{"formula": "BPd₂", "sg": "I4/mcm, no. 140", "experiment": "BPd2 (Pnnm): volume = 12.47 Å³/atom (diffraction)", "xc": "PBE", "volume [Å³/atom]": 12.0}
{"formula": "MgIn2O2Cl4", "sg": "C2/m", "xc": "r²SCAN", "mean electron effective mass [m_e]": 0.47}